InTe (R-3m), -2.4% biaxial strain in the (0001) plane, other dimensions held | HSE06+D3(BJ) | calculated minimum vertical band gap 1.346 eV [expt.: unstrained InTe (I4/mcm): band gap = 0.22 eV (polycrystal, optical absorption)]
Ga$_{4}$C$_{3}$ (#166), using the Al$_{4}$C$_{3}$ cell parameters | r2SCAN | ⟨d$_{NN}$⟩ 1.958 Å | average Ga-site bond length (first coordination sphere) 2.004 Å
Ti$_{2}$ZrHfSi$_{4}$ (#6) | r2SCAN+SOC | electronic density of states near the Fermi level (within about 0.2 eV) 0.252 states/eV per atom
rock-salt CdS (#225), under biaxial strain of +1% in the (110) plane | PBEsol | E(ε) − E(0) 1.422 meV atom⁻¹ | mean in-plane stress (negative in compression) 1.361 GPa
Pt$_{3}$Rh$_{6}$MoCr$_{2}$ (#12) | PBEsol | formation energy per atom -0.20 eV per atom
Al$_{2}$Pt$_{2}$LaSc (#164) | r2SCAN | V/N 20.3 Å^3/atom
RaMgPH (P3m1) | HSE06 (remark: without LO-TO splitting) | top zone-centre optical mode 1017 cm^-1
Rh$_{3}$Ta$_{4}$ (#191) | HSE12s+SOC | electronic density of states near the Fermi level (within about 0.2 eV) 0.558 states/eV per atom
Cd$_{2}$Pb$_{2}$S$_{3}$Te (#8), +0.8% strain applied along the [010] axis | PBEsol | E(ε) − E(0) 0.272 meV atom⁻¹ | applied uniaxial stress (σ > 0 for tension) 0.441 GPa
Au$_{8}$NbTa (#65) | PBEsol (remark: doubtful: it relaxed to a cell whose proportions differ from the given one's by over 8%) | electronic density of states near the Fermi level (within about 0.4 eV) 0.477 states/eV per atom | ω$_{max}$(Γ) of the simulation cell 208.2 cm^-1 | E$_{mix}$ (ref. TaAu$_{4}$ and NbAu$_{4}$, both I4/mmm) -0.820 meV atom⁻¹
Y6MoO12 (R-3), +1.5% shear strain between [11-20] and [1-100] | r2SCAN | lowest optical phonon frequency at Γ (imaginary shown as negative) 109.5 cm^-1 | average high-frequency dielectric constant 4.457 | long-wavelength index of refraction (isotropic average) 2.111
MgB$_{2}$GeN$_{4}$ (#121), 4 GPa | r2SCAN | calculated E$_{gap}$ 3.71 eV